Computed values

1. cubic perovskite calcium zirconium oxide: DFT (r2SCAN) minimum optical phonon frequency ω_min at the Γ point (imaginary modes negative) -172.5 cm⁻¹
2. orthorhombic La2Co3 (space group Cmce, #64): DFT (r2SCAN) DOS within ~0.2 eV of EF 0.888 states/eV per atom, spin polarisation in the vicinity of the Fermi level -28.41 %, maximum site-projected spin moment 1.578 μ_B; vs experimental value: ordered moment 0.35 μB (powder, for Co, neutron diffraction)
3. hexagonal Ti5Sn3 (space group P6_3/mcm, #193): PW91 formation energy per atom -0.3 eV atom⁻¹
4. pseudocubic cadmium indium selenide, under +6.75% shear between [110] and [001]: DFT (PBEsol) strain-induced change in total energy 8.673 meV/atom, tangential stress 1.449 GPa
5. Cd2SSe (space group P3m1): PBE+D4 electron effective mass m* 0.08 m_0
6. tetragonal ordered Sr0.5Ca0.5PbO3 (space group I-42m, #121): r²SCANh calculated bandgap energy 1.1 eV
7. orthorhombic LiGaAsCl (space group I2_12_12_1, #24), pressurized to 6 GPa: DFT (PBEsol) (remark: doubtful) ε∞ (isotropic average) 7.131
8. tetragonal ordered Ba0.5Sr0.5TiO3 (space group P4/mmm, #123), [100] axis strained uniaxially by +2.4%: DFT (PBE) electron effective mass m* 0.58 m_0
9. tetragonal TiNiSi2 (space group P4/mmm, #123): DFT (PBEsol) cell length a 3.775 Å, cell length c 3.503 Å, mass density 5.413 g/cm^3, avg. NN distance rNN 2.575 Å, minimum distance from Ti to its nearest neighbors 2.575 Å, longest Ti bond length in the first coordination shell 2.669 Å
10. trigonal MnNiAs2 (space group P-3m1, #164), (0001)-plane biaxial strain: -2.4%: optB88-vdW (remark: not the ground state) calculated bandgap energy 0.0 eV
11. orthorhombic ordered Zr0.25Ti0.75O2 (space group C222, #21), [001] axis strained uniaxially by +1.5%: GFN1-xTB (tight binding) (remark: doubtful) mh* (harmonic average over directions) 3.039 m_0
12. tetragonal Ba2CuTlO5 (space group P4/mmm, #123), (001)-plane biaxial strain: +1%: DFT (PBE) strain-induced change in total energy 1.407 meV/atom, average in-plane stress (tensile positive) 1.367 GPa
13. trigonal ordered Mg0.375Zn0.625S0.875Se0.125 (space group P3m1, #156): PET-OMat-S (machine-learned potential) C44 21.25 GPa
14. L12 PtFe3: DFT (PBE) DOS within ~0.2 eV of EF 1.121 states/eV per atom, avg. Fermi velocity vF 3.083 10⁵ m/s, spin polarisation in the vicinity of the Fermi level -62.13 %, maximum site-projected spin moment 2.722 μ_B; vs experimental value: ordered moment 2.7 μB (for Fe)
15. orthorhombic ordered Hf0.25Zr0.5Ti0.25O2 (space group C222, #21), [001] axis strained uniaxially by +1.6%: DFT (r2SCAN) minimum optical phonon frequency ω_min at the Γ point (imaginary modes negative) 100.2 cm⁻¹
16. cubic NaAg3Li4S4 (space group P-43m, #215): DFT-LDA C44 21.10 GPa, Voigt-Reuss-Hill Poisson ratio ν_VRH 0.338, longitudinal wave speed cL in a polycrystal 4.642 km/s, aggregate shear-wave velocity VS 2.296 km/s, ΘD (elastic) 298.6 K
17. monoclinic ordered AlTa0.5Nb0.5O4 (space group Cm, #8): DFT (PBE) (remark: doubtful) electron effective mass m* 2.77 m_0
18. tetragonal ordered Ge0.5Sn0.5S (space group P4mm, #99), pressurized to 2 GPa: rev-vdW-DF2 volumetric change -5.919 %
19. hexagonal ZrMn6Al3As3 (space group P-6m2, #187): PET-OMat-S (machine-learned potential) formation energy per atom -0.3 eV atom⁻¹
20. Fe3NiB4 (space group Pm): DFT (PBE) cell length a 3.993 Å, unit cell dimension b 2.957 Å, cell length c 5.414 Å, mass density 7.000 g/cm^3, avg. NN distance rNN 1.961 Å, conventional-cell β 90.70 °
21. tetragonal ScIrSi3 (space group I4mm, #107), [110] axis strained uniaxially by +1.5%: DFT (PBE) cell volume per atom 16 Å3/atom
22. ScInGaN3 (space group P3m1), +0.75% uniaxial strain along [1-100]: GW (G₀W₀@PBE) calculated bandgap energy 1.3 eV
23. trigonal ordered Sn0.5Ge0.5S2 (space group P3m1, #156): PBE+D3(BJ) cell volume per atom 21 Å3/atom
24. hexagonal TaWN2 (space group P-6m2, #187): DFT (PBE) DOS within ~0.2 eV of EF 0.403 states/eV per atom, avg. Fermi velocity vF 5.755 10⁵ m/s
25. monoclinic Mo3Al8 (space group C2/m, #12), [010] axis strained uniaxially by -3%: DFT (PBEsol) cell volume per atom 15 Å3/atom
26. tetragonal ordered Cd0.25Mg0.25Zn0.5Se (space group P-42m, #111), (110)-plane biaxial strain: +1.6%: PBE+D3(BJ) mh* (harmonic average over directions) 0.262 m_0
27. tetragonal PbCaZr2O6 (space group P4/mmm, #123): optB88-vdW calculated bandgap energy 2.8 eV
28. W3MoSe8 (space group Imm2), -0.5% biaxial strain in the (001) plane: PBE+D3(BJ) mh* (harmonic average over directions) 0.861 m_0, strain-induced change in total energy 0.500 meV/atom, average in-plane stress (tensile positive) -0.722 GPa
29. β-cuprous chloride, (0001)-plane biaxial strain: +0.5%: DFT (PBE) (remark: without LO-TO splitting) highest-frequency Γ mode without LO–TO splitting 244 cm⁻¹; vs experimental value: unstrained CuCl (F-43m): highest zone-centre phonon 173 cm⁻¹ (single crystal, 80 K, Raman)
30. kagome LuMn6Sn6 (space group P6/mmm): DFT (PBE) DOS within ~0.4 eV of EF 0.560 states/eV per atom, spin polarisation in the vicinity of the Fermi level -16.28 %, maximum site-projected spin moment 2.252 μ_B; vs experimental value: ordered moment 2.14 μB (for Mn, 2 K, neutron diffraction)
31. cubic ordered Mg0.75Zn0.25S (space group Pm-3m, #221), (001)-plane biaxial strain: -2.25%: DFT (PBEsol) strain-induced change in total energy 10.79 meV/atom, average in-plane stress (tensile positive) -4.524 GPa
32. orthorhombic ordered Ge0.5Si0.5O2 (space group C222_1, #20), (010)-plane biaxial strain: +0.5%: DFT (PBEsol) cell length a 7.100 Å, unit cell dimension b 7.062 Å, cell length c 7.042 Å, mass density 3.098 g/cm^3, avg. NN distance rNN 1.648 Å, minimum distance from Si to its nearest neighbors 1.628 Å